- monoclinic Li<sub>2</sub>CO<sub>3</sub>: r2SCAN+rVV10 average volume per atom 9.5 A^3/atom; vs experimental value: volume = 9.74 Å³/atom (diffraction)
- hexagonal SiO<sub>2</sub> in P6<sub>3</sub>22, shear strain of +2.25% between the [11-20] and [1-100] directions: DFT-r2SCAN mean nearest-neighbour distance 1.607 Å, shortest O–neighbor distance in the first coordination shell 1.602 Å, maximum distance from O to its first-shell neighbors 1.613 Å
- trigonal sodium tin fluoride Na<sub>2</sub>SnF<sub>6</sub> in P-31m: DFT-r2SCAN calculated E<sub>g</sub> 6.26 eV
- hexagonal francium lutetium oxide FrLuO<sub>2</sub> in P6<sub>3</sub>/mmc: DFT-PBEsol electron effective mass 0.38 mₑ
- C40 TaGe<sub>2</sub>, 20 GPa: DFT-r2SCAN unit-cell parameter a 4.786 Å, lattice constant c 6.585 Å, mass density 12.44 g/cm3, mean nearest-neighbour distance 2.586 Å, shortest Ge–neighbor distance in the first coordination shell 2.578 Å, maximum distance from Ge to its first-shell neighbors 2.794 Å; vs experimental value: TaGe2 (CrSi2 type, P6222) at ambient pressure: density = 11.28 g/cm³ (pycnometric); TaGe2 (hexagonal, P6222) at ambient pressure: a = 4.95, c = 6.74 Å
- rhombohedral titanium zirconium tin selenide TiZrSnSe<sub>6</sub> in R3, in the HfZrSnSe<sub>6</sub> lattice: rVV10 lowest optical phonon frequency at Γ (imaginary shown as negative) 29.57 cm⁻¹
- Ca2Nb2O7 in C2/m: HLE16 (remark: doubtful) electron effective mass 2.71 mₑ
- delta′-NbN, under uniaxial strain of -1.5% in the [1-100] direction: DFT-r2SCAN strain averaged over the two transverse directions 0.375 %
- tetragonal intermetallic ZrAgGa<sub>2</sub> in P4/mmm, 3 GPa: DFT-r2SCAN (remark: without LO-TO splitting) highest phonon wavenumber at q = 0 (without LO–TO splitting) 232 cm⁻¹
- MgBe2ZnSe4 in P-42m: DFT-r2SCAN calculated E<sub>g</sub> (direct) 3.060 eV
- FeC2N2S2 in C2/m, -0.75% uniaxial strain along [100]: rVV10 (remark: not the ground state; without LO-TO splitting) highest phonon wavenumber at q = 0 (without LO–TO splitting) 2050 cm⁻¹
- 10H-ZnS in P63mc: DFT-r2SCAN lowest optical phonon frequency at Γ (imaginary shown as negative) 27.90 cm⁻¹, mean electronic dielectric constant ε<sub>∞</sub> 5.422, polarization-averaged long-wavelength refractive index 2.329, Δn (n<sub>e</sub> − n<sub>o</sub>) 0.004; vs experimental value: ZnS (phase not stated): refractive index = 2.26 (below the gap); ZnS (wurtzite, P63mc): size of the birefringence = 0.02; ZnS (zincblende, F-43m): electronic permittivity = 5.15
- cubic yttrium iron antimonide Y<sub>3</sub>FeSb in Pm-3m: PBEsol+DMFT max. long-lived d moment (PM state) 0.187 μ_B, maximum equal-time d-shell moment 1.645 μ_B, effective mass enhancement 1.073
- orthorhombic magnesium cadmium zinc oxide MgCdZn<sub>2</sub>O<sub>4</sub> in Amm2: DD-RSH-CAM calculated E<sub>g</sub> (direct) 3.688 eV
- 4H-SiC in P6<sub>3</sub>mc, biaxial ε<sub>∥</sub> = -1%, (10-10) plane: rSCAN calculated E<sub>g</sub> (direct) 3.778 eV; vs experimental value: unstrained SiC (3C, F-43m): smallest direct gap = 6.0 eV (298 K)
- hexagonal intermetallic Ag<sub>5</sub>Pd in P-62m, in the Ag<sub>5</sub>In lattice: DFT-r2SCAN (remark: without LO-TO splitting) highest phonon wavenumber at q = 0 (without LO–TO splitting) 144 cm⁻¹